## Ti4Hf2C3N in C2, No. 5
r²SCAN+SOC results
formation energy from the elements: -1.13 eV atom⁻¹

## RhLiNa2H6 in P-3m1, No. 164
RS-DDH results
theoretical lowest direct bandgap: 5.699 eV

## GaMn2Y2 in Cmmm, No. 65
MACE-MPA-0 (machine-learned potential) results
average volume per atom: 20.3 Å³/atom

## AlAgS2 in R-3m, No. 166, uniaxial strain ∥ [1-100]: -2.4%
DFT (r2SCAN) results
minimum optical phonon frequency ω_min at the Γ point (imaginary modes negative): 65.82 cm⁻¹

## MnCu4Se4 in I-42m, No. 121
PET-OMat-S (machine-learned potential) results
remark: without LO-TO splitting
maximum zone-center phonon frequency (no LO-TO splitting): 234 cm⁻¹

## CaGeIn4Se8 in R3m, No. 160, in the CaGeIn4S8 lattice
SevenNet-0 (machine-learned potential) results
remark: doubtful: a control may not isolate what it is meant to, or may not be quite as described; without LO-TO splitting
maximum zone-center phonon frequency (no LO-TO splitting): 252 cm⁻¹

## SbSO in I4/mmm, No. 139, +2% [110] uniaxial strain, lateral dimensions fixed
hybrid DFT (HSE06) results
remark: doubtful
theoretical lowest direct bandgap: 1.192 eV

## Sc2SeS in R-3m, No. 166
DFT (r2SCAN) results
average volume per atom: 19.0 Å³/atom

## Ta in Im-3m, +4.5% shear strain between [110] and [001]
DFT (r2SCAN) results
resistivity ρ at 300 K: 15.5 uOhm cm
observed: unstrained Ta (bcc, Im-3m): resistivity 12.3 μΩ cm

## Sc2PBi in P6_3/mmc, No. 194
hybrid DFT (HSE06) results
theoretical electronic band gap: 0.00 eV

## Sc3Y2N5 in C2/m, No. 12
DFT (r2SCAN) results
remark: without LO-TO splitting
maximum zone-center phonon frequency (no LO-TO splitting): 613 cm⁻¹

## InGa3P3As in R3m, -0.5% biaxial strain in the (0001) plane
evGW@r²SCAN results
theoretical electronic band gap: 1.41 eV

## Ti3AuN in Pm-3m, +3% biaxial strain in the (001) plane
DFT-LDA results
net spin moment: 0.00 μ_B/atom

## CdHg2Zn2Te5 in R3m
PET-MAD-S 1.6 (machine-learned potential) results
minimum optical phonon frequency ω_min at the Γ point (imaginary modes negative): 19.29 cm⁻¹

## Sn3O4 in P2_1/c, No. 14, uniaxial strain ∥ [001]: -1%
hybrid DFT (HSE06) results
theoretical electronic band gap: 2.52 eV
observed: Sn3O4 (P21/c): band gap 2.61 eV (nanostructure, diffuse reflectance)

## BSi2P in I-42d, No. 122, 4 GPa
M06-SX results
theoretical electronic band gap: 0.83 eV

## Zr3C in C2/m, No. 12
hybrid DFT (HSE06) results
DOS within ~0.4 eV of E_F: 0.625 states/eV per atom

## ZnSiN2 in I-42d, No. 122, under biaxial strain of +1% in the (110) plane
DFT (PBEsol) results
minimum optical phonon frequency ω_min at the Γ point (imaginary modes negative): 175.4 cm⁻¹

## Hf2Sn in I4/mcm
DFT (PBEsol) results
formation energy from the elements: -0.35 eV atom⁻¹

## Ga4Nb3Ta in Cm, No. 8
DFT (PBEsol) results
formation energy from the elements: -0.35 eV atom⁻¹

## AlIrTaLi in F-43m, No. 216, under biaxial strain of +3% in the (001) plane
DFT (PBEsol) results
remark: without LO-TO splitting
maximum zone-center phonon frequency (no LO-TO splitting): 451 cm⁻¹

## Au4CsRbP2 in I-4m2, No. 119
hybrid DFT (HSE06) results
theoretical lowest direct bandgap: 1.515 eV

## MgGeO3 in P2_1/m, No. 11
r²SCAN+D3(BJ) results
formation energy from the elements: -2.33 eV atom⁻¹
observed: MgGeO3 (phase not stated): formation enthalpy -1208.3 kJ/mol (298 K)

## Na2LaBiTeS3 in Pm, +1% uniaxial strain along [001]
MACE-MPA-0+D3(BJ) (machine-learned potential) results
average volume per atom: 26.1 Å³/atom

## Ca2SrO3 in P-3m1, No. 164, 4 GPa
M11 results
theoretical electronic band gap: 10.19 eV

## VNbN2 in Imm2, No. 44, uniaxial strain ∥ [001]: +1.2%
HSE12s results
DOS within ~0.2 eV of E_F: 0.042 states/eV per atom

## Hg3PbSeTe3 in R3m, No. 160
hybrid DFT (HSE06) results
remark: doubtful: the gap is so narrow that the bands may be inverted
average electron effective mass: 0.10 m0

## Ni3In in I4/mmm
PET-OMat-S (machine-learned potential) results
compression modulus: 156 GPa

## CaS3 in Aea2, No. 41
DFT (PBEsol) results
minimum optical phonon frequency ω_min at the Γ point (imaginary modes negative): -55.29 cm⁻¹

## AlTi4AsN2 in P-6m2, No. 187
PET-MAD-S 1.6 (machine-learned potential) results
minimum optical phonon frequency ω_min at the Γ point (imaginary modes negative): 122.9 cm⁻¹

## PdPtTa2 in Cmmm, No. 65
r²SCAN+rVV10 results
average volume per atom: 16.0 Å³/atom

## Ni5Mn in Cmmm, No. 65
hybrid DFT (HSE06) results
formation energy from the elements: -0.20 eV atom⁻¹